Computed values

## ordered LaIn₀.₅Ga₀.₅ (space group P4/mmm), Zn incorporated on the Ga sublattice, substitution level 1/8
DFT-r2SCAN results
a-axis length: 3.849 Å
lattice parameter c: 7.793 Å
average of the 8 shortest interatomic distances from the doping site: 3.290 Å
relative change in volume per atom: 0.001 %

## monoclinic ZnWO₄, Ru incorporated on the Zn sublattice, substitution level 1/4
DFT-r2SCAN results
a-axis length: 4.654 Å
lattice parameter b: 5.719 Å
lattice parameter c: 4.939 Å
average of the 6 shortest interatomic distances from the doping site: 2.064 Å
relative change in volume per atom: -0.008 %

## Cd6S4SeTe (space group P1), Mn substituting for Cd (next to 2 S, 1 Se and 1 Te), 1 in 12
DFT-r2SCAN results
a-axis length: 4.253 Å
lattice parameter b: 7.347 Å
lattice parameter c: 11.24 Å
average of the 4 shortest interatomic distances from the doping site: 2.541 Å
relative change in volume per atom: -1.125 %

## FeCo₂Pd₂ (space group P1̄)
DFT-PBEsol results
a-axis length: 2.632 Å
lattice parameter b: 4.482 Å
lattice parameter c: 5.759 Å
ρ: 10.33 g/cm^3
average nearest-neighbor distance ⟨dNN⟩: 2.485 Å
average bond length from Pd to its 12 closest atoms: 2.641 Å

## Pt2CuAl (space group I4/mmm), Ga substituting for Al, 1 in 8
DFT-r2SCAN results
a-axis length: 4.004 Å
lattice parameter c: 6.874 Å
average of the 12 shortest interatomic distances from the doping site: 2.711 Å
relative change in volume per atom: 0.154 %

## CuTe2Se2 (space group C2/c)
DFT-PBEsol results
a-axis length: 11.31 Å
lattice parameter b: 5.189 Å
lattice parameter c: 8.594 Å
ρ: 6.278 g/cm^3
average nearest-neighbor distance ⟨dNN⟩: 2.443 Å
interaxial angle β in the conventional cell: 90.40 deg

## Mg₂ZnSSe₂ (space group Cmc2₁), As incorporated on the Se sublattice, substitution level 1/16
DFT-HSE06 results
a-axis length: 12.39 Å
lattice parameter b: 7.114 Å
lattice parameter c: 6.563 Å
average of the 4 shortest interatomic distances from the doping site: 2.597 Å
relative change in volume per atom: 0.242 %

## Ba₂GeAs₂ (space group P2₁/c), In incorporated on the Ge sublattice, substitution level 1/8
DFT-r2SCAN results
a-axis length: 8.845 Å
lattice parameter b: 9.763 Å
lattice parameter c: 7.741 Å
average of the 3 shortest interatomic distances from the doping site: 2.575 Å
relative change in volume per atom: 0.929 %

## Y2PdAg (space group P4/mmm)
DFT-r2SCAN results
a-axis length: 3.547 Å
lattice parameter c: 7.191 Å

## LaCN₂F (space group P2₁/m)
DFT-r2SCAN results
a-axis length: 5.396 Å
lattice parameter b: 3.978 Å
lattice parameter c: 6.470 Å
ρ: 4.893 g/cm^3
average nearest-neighbor distance ⟨dNN⟩: 1.703 Å
interaxial angle β in the conventional cell: 104.7 deg

## Sn3Te (space group P4/mmm)
DFT-r2SCAN results
a-axis length: 4.389 Å
lattice parameter c: 6.228 Å

## Cd₅HgO₆ (space group C2/m)
DFT-r2SCAN results
a-axis length: 5.806 Å
lattice parameter b: 10.03 Å
lattice parameter c: 5.804 Å

## rock-salt SnSe (space group Fm3̄m), B incorporated on the Sn sublattice, substitution level 1/16
DFT-r2SCAN results
a-axis length: 6.090 Å
average of the 6 shortest interatomic distances from the doping site: 2.599 Å

## ZrTaSeTe3 (space group P3m1)
r2SCAN+D3(BJ) results
a-axis length: 3.786 Å
lattice parameter c: 13.31 Å

## MoRu₂Ni (space group P4/mmm), Co incorporated on the Ru sublattice, substitution level 1/16
DFT-r2SCAN results
a-axis length: 3.797 Å
lattice parameter c: 3.648 Å
average of the 12 shortest interatomic distances from the doping site: 2.637 Å
relative change in volume per atom: -0.572 %

## Hg₃SSeTe (space group Imm2), Cl incorporated on the S sublattice, substitution level 1/5
DFT-r2SCAN results
a-axis length: 4.514 Å
lattice parameter b: 4.428 Å
lattice parameter c: 18.53 Å
average of the 4 shortest interatomic distances from the doping site: 3.009 Å
relative change in volume per atom: 2.116 %

## ordered CdS₀.₆Te₀.₄ (space group Cm)
DFT-HSE06 results
a-axis length: 14.41 Å
lattice parameter b: 4.359 Å
lattice parameter c: 10.67 Å

## Pb3S2I2, (110) film, about 12 Å thick (on the ordered crystal's own axes)
DFT-PBEsol results
a-axis length: 7.246 Å
lattice parameter b: 8.175 Å
average nearest-neighbor distance ⟨dNN⟩: 2.829 Å
geometric thickness (center to center of the outermost atoms): 10.62 Å

## beta-V₂O₅ (space group P2₁/m)
r2SCAN+D3(BJ) results
a-axis length: 6.268 Å
lattice parameter b: 3.535 Å
lattice parameter c: 7.088 Å
experiment: a = 7.102, b = 3.567, c = 6.274 Å (powder X-ray diffraction, on the paper's own axes)

## Mg4Sn3 (space group Immm)
DFT-r2SCAN results
a-axis length: 3.296 Å
lattice parameter b: 4.332 Å
lattice parameter c: 22.80 Å
ρ: 4.625 g/cm^3
average nearest-neighbor distance ⟨dNN⟩: 3.125 Å
shortest interatomic distance: 3.082 Å

## BaCoSi₂, (100) film, with a thickness of about 10 Å, orientation given in the ordered crystal's own axes
DFT-PBEsol results
a-axis length: 6.367 Å
lattice parameter b: 6.393 Å
average nearest-neighbor distance ⟨dNN⟩: 2.519 Å
geometric thickness (center to center of the outermost atoms): 8.541 Å

## Rh₃Pd (space group P4/mmm), Ir incorporated on the Rh sublattice (next to 12 Rh), substitution level 1/24
DFT-r2SCAN results
a-axis length: 2.704 Å
lattice parameter c: 7.677 Å
average of the 12 shortest interatomic distances from the doping site: 2.672 Å
relative change in volume per atom: 0.105 %

## wurtzite ZnO (space group P63mc)
DFT-r2SCAN results
a-axis length: 3.235 Å
lattice parameter c: 5.211 Å
experiment: a = 3.25, c = 5.2 Å

## ZrNb₃V₈ (space group P3m1), Ta incorporated on the vanadium sublattice (site 2 of 4), substitution level 1/24
DFT-r2SCAN results
a-axis length: 5.127 Å
lattice parameter c: 8.190 Å
average of the 6 shortest interatomic distances from the doping site: 2.632 Å
relative change in volume per atom: 0.942 %

## Y₈SiSe₃S₄ (space group R3̄m)
DFT-r2SCAN results
a-axis length: 8.013 Å
lattice parameter c: 19.61 Å

## Sc₅Ge₃ (space group P6₃/mcm), W incorporated on the Sc sublattice (8-fold site), substitution level 1/20
DFT-r2SCAN results
a-axis length: 7.930 Å
lattice parameter c: 5.811 Å
average of the 8 shortest interatomic distances from the doping site: 2.776 Å
relative change in volume per atom: -1.972 %

## Co5Si3 (space group P63/mcm)
DFT-r2SCAN results
a-axis length: 6.606 Å
lattice parameter c: 4.628 Å

## AgAlTe₂ (space group I4̄2d), Co incorporated on the Al sublattice, substitution level 1/8
DFT-r2SCAN results
a-axis length: 6.336 Å
lattice parameter c: 12.15 Å
average of the 4 shortest interatomic distances from the doping site: 2.566 Å
relative change in volume per atom: -0.960 %

## BiSO3F (space group P21/m)
DFT-PBEsol results
a-axis length: 4.554 Å
lattice parameter b: 7.099 Å
lattice parameter c: 6.503 Å
ρ: 4.892 g/cm^3
average nearest-neighbor distance ⟨dNN⟩: 1.768 Å
interaxial angle β in the conventional cell: 95.86 deg

## MgHf12In3 (space group P4/mmm), Zr substituting for Hf (site 4 of 5), 8.33% Zr
DFT-r2SCAN results
a-axis length: 4.421 Å
lattice parameter c: 17.68 Å
average of the 12 shortest interatomic distances from the doping site: 3.135 Å
relative change in volume per atom: 0.316 %

## Fe3Ge (space group Pm-3m), Zr substituting for Fe, 4.17% Zr
DFT-PBEsol results
a-axis length: 3.618 Å
average of the 12 shortest interatomic distances from the doping site: 2.665 Å
relative change in volume per atom: 2.936 %

## BaMgPdZn (space group R3m), Ca incorporated on the Mg sublattice, substitution level 1/8
DFT-r2SCAN results
a-axis length: 4.682 Å
lattice parameter c: 17.05 Å
average of the 6 shortest interatomic distances from the doping site: 2.881 Å
relative change in volume per atom: 1.849 %